Computed values

| formula | symmetry | case | experimental value | theory | theoretical smallest direct gap [eV] |
|---|---|---|---|---|---|
| MoWSe4 | P-6m2, #187 | (0001)-plane biaxial strain: +2.4% | unstrained MoWSe4 (alloy, P63/mmc): smallest direct gap = 1.56 eV (optical absorption at room temperature) | LDA (VWN) | 1.112 |
| TiSiC2 | P3m1, #156 | at the lattice parameters of MoSiC2 | - | PBEsol | 0.751 |